DFT results

UZn2P2O10 (C2/m) | HISS (remark: doubtful) | direction-averaged hole mass m_h (harmonic mean): 2.283 mₑ
PbCsI3 (Cmcm, #63) | GW (G₀W₀@r2SCAN) | calculated band-gap energy: 3.7 eV
C7H6N2 (P2_1, #4) | LDA (remark: doubtful) | direction-averaged hole mass m_h (harmonic mean): 7.227 mₑ
Al2Ga2Te5Se (P1, #1) | mBJ | average electron effective mass: 0.28 mₑ
AgY4Mg3 (P4/mmm, #123), -1.5% (110) biaxial strain | rVV10 | DOS within ~0.2 eV of E_F: 1.114 states/eV per atom
Pb2CdMgCs4 (C2/m, #12) | PET-MAD-S 1.6+D3(BJ) (machine-learned potential) | bulk elastic modulus: 9 GPa
TiVO4 (I41md) | r²SCAN | DOS within ~0.4 eV of E_F: 0.285 states/eV per atom | spin polarization near the Fermi level: 99.73 % | max. atomic spin moment m_s: 1.039 μB
Ru2RhNiMg4Sb4 (I222, #23) | PET-OMat-S (machine-learned potential) | mean atomic volume: 20 Å^3/atom
SmZn5 (P6/mmm) | GGA-PBEsol | DOS within ~0.2 eV of E_F: 1.867 states/eV per atom | spin polarization near the Fermi level: 80.99 % | max. atomic spin moment m_s: 5.424 μB
Ge4Si3C (R3m, #160) | GFN1-xTB (tight binding) | DOS within ~0.2 eV of E_F: 0.107 states/eV per atom
ScSiSe3 (R-3, #148), +4.5% (0001) biaxial strain | HSE06+D3 | a-axis length: 6.764 angstrom | lattice parameter c: 20.05 angstrom | crystallographic density D_x: 3.887 g/cm³ | mean nearest-neighbor separation: 2.391 angstrom | shortest Se–neighbor distance in the first coordination shell: 2.309 angstrom | largest Se–ligand distance in the first coordination shell: 2.309 angstrom
pyrochlore Zr2La2O7, +1% (001) biaxial strain | GGA-PBEsol | mean atomic volume: 14 Å^3/atom [expt.: unstrained Zr2La2O7 (Fd-3m): volume = 14.35 Å³/atom (diffraction)]
LaHfPO6 (P312) | GGA-PBEsol | direction-averaged hole mass m_h (harmonic mean): 1.169 mₑ | Hill shear modulus: 63.65 GPa | VRH Young's modulus: 168.9 GPa | c11: 307.2 GPa | c12: 158.3 GPa
BiSb3P4Se4 (P1, #1), same cell size and shape as BiSb3P4S4 | HSE06+D3(BJ) | calculated minimum vertical band gap: 1.225 eV
BiMg2KRbSb (Amm2, #38) | B1WC | calculated band-gap energy: 1.4 eV
CsGeO6I (P312, #149) | AM05 | c33: 58.59 GPa | c44: 12.87 GPa | Poisson's ratio (Hill): 0.297 | speed of sound (longitudinal, polycrystalline): 4.372 km s⁻¹ | polycrystalline transverse sound velocity: 2.350 km s⁻¹ | elastic Debye temperature θ_D: 301.0 K